Simulation summary

Formula & Space group & System & experiment & Method & Remark & Result \\
\hline
La2Cu2O5(110) slab & #55 & - & - & DFT (r2SCAN) & - & non-dissociative H2 adsorption energy with the r2SCAN functional -0.13 eV \\
In8As7P & F-43m & interstitial Co & - & r2SCAN+rVV10 & - & binding energy of an extra cobalt atom to the host lattice -2.55 eV; change in cell volume induced by one extra cobalt atom 17.1 Å3; net cell magnetic moment change ΔM for one added Co atom 1.96 Bohr magnetons \\
alpha-CsSO2F & - & - & - & G0W0@r2SCAN & - & calculated fundamental band gap from G₀W₀ 8.49 eV \\
rock-salt InSe & Fm-3m & neutral In vacancy, In-rich & - & DFT (r2SCAN) & - & formation energy E_f -0.40 eV \\
LiLa2FeO6 & R-3 & - & - & r2SCAN+U & - & formation energy from the elements -2.76 eV atom⁻¹ \\
MgTa2N3 & #193 & - & - & DFT (r2SCAN) & - & elongation of the equilibrium crystal shape 1.18; flatness of the crystal's equilibrium form 1; Wulff area ratio A_{hkl}/A_total for the dominant form 36 %; weighted surface energy of the Wulff shape 2.53 J/m^2; 5 nm particle formation energy -1.202 eV atom⁻¹; sphericity of the equilibrium crystal shape 0.96 \\
ZnBeGe2N4 & #7 & - & - & r2SCAN+rVV10 & - & crystallographic density Dx 5.60 g/cc; signed distance to the hull of all other phases (positive above) 21 meV atom⁻¹; cohesive energy (E_coh) 4.68 eV atom⁻¹ \\
Sr3GeO(100) slab & #62 & - & - & r2SCAN+rVV10 & about 0.3 eV less on a face of like energy & E_vac − E_VBM (semilocal DFT) 1.85 eV; electron affinity at the semilocal level 1.31 eV \\
Y3SiN2(21-30) slab & #194 & - & - & r2SCAN+rVV10 & - & surface formation energy 1.39 J/m^2 \\
Ag5GeO4(10-2) slab & #14 & - & - & DFT (r2SCAN) & - & surface formation energy 0.55 J/m^2 \\
Ta5Mo4Fe(11-20) slab & #166 & slab: large & - & DFT (r2SCAN) & - & H adsorption energy (r2SCAN) -1.06 eV; N adsorption energy (r2SCAN) -2.30 eV; difference in adsorption energies (H minus N) at the r²SCAN level 1.24 eV \\
Sc5Te2 & P-1 & no spin & - & DFT (r2SCAN) & - & cell volume per atom 24.5 Å3/atom \\
CaLaCd4 & #44 & - & - & DFT (r2SCAN) & - & bulk modulus B 47 GPa \\
Mg2IrGa3(111) slab & #63 & - & - & DFT (r2SCAN) & - & workfunction 3.83 eV \\
ThNi2Sn2(211) slab & #129 & no spin & - & DFT (r2SCAN) & - & workfunction 3.99 eV \\
Sc3Bi2S & #164 & - & - & DFT (r2SCAN) & - & formation energy from the elements -1.19 eV atom⁻¹ \\
TiGeSb & #129 & - & - & RPA on RPBE's orbitals, for r2SCAN's lowest face & - & surface formation energy calculated within the random-phase approximation (RPA) 1.11 J/m^2 \\
Fe7Ga & #139 & - & - & DFT (r2SCAN) & - & cell volume per atom 11.9 Å3/atom \\
Mo7Cr(0001) slab & #166 & - & - & DFT (r2SCAN) & - & surface formation energy 3.09 J/m^2 \\
MgTi35 & #187 & no spin & - & DFT (r2SCAN) & - & cell volume per atom 17.4 Å3/atom \\
Ho2Au2In & #127 & - & - & DFT (r2SCAN) & 4f moments left out & magnetic moment per atom 0.00 Bohr magnetons per atom \\
ordered InAs0.5P0.5 & #115 & - & - & DFT (r2SCAN) & - & high-frequency dielectric constant ε∞ (r2SCAN) 11.03 \\
m-Ag2Mo2O7 & - & - & Ag2Mo2O7 (P-1): smallest direct gap 2.71 eV (diffuse reflectance), band gap 2.63 eV (diffuse reflectance) & hybrid DFT (HSE06) & - & calculated min. direct gap 3.23 eV; calculated Eg^SOC 3.14 eV \\
fluorite-type ScH2 & - & no spin & ScH2 (Fm-3m): volume 9.12 Å³/atom (diffraction) & DFT (r2SCAN) & - & cell volume per atom 9.0 Å3/atom \\
Ga8ZrGe3Br32 & #12 & - & - & HSE06+D3 & - & cell volume per atom 31.2 Å3/atom \\
ordered Mg0.5Zn0.5O & #156 & - & - & r2SCAN, without spin-orbit coupling, over all directions & - & effective mass of electrons 0.29 m_0 \\
BiSbS3 & #62 & - & - & hybrid DFT (HSE06) & - & calculated bandgap energy 1.85 eV \\
Bi2SeS2(11-20) slab & #160 & - & - & r2SCAN+D4 & - & surface formation energy 0.52 J/m^2 \\
Na2SnF6 & P42/mnm & - & - & DFT (r2SCAN) & - & mode-averaged longitudinal polar-optical phonon energy 44 meV \\
InGaAlSb3 & #44 & - & - & r2SCAN+rVV10 & - & formation energy from the elements -0.20 eV atom⁻¹ \\
Lu3Th & #194 & - & - & DFT (r2SCAN) & - & crystallographic density Dx 10.39 g/cc; signed distance to the hull of all other phases (positive above) 47 meV atom⁻¹; cohesive energy (E_coh) 4.69 eV atom⁻¹; DOS at EF 1.12 per eV per atom \\
GeAs4Se7 & P-3m1 & Ti on Ge's site & - & a hydrogen-like model (on r2SCAN+rVV10's band mass) & a hydrogen-like estimate & donor ionisation energy (EC − ED) 0.00 eV; deepest defect level measured from the nearest band edge 0.00 eV \\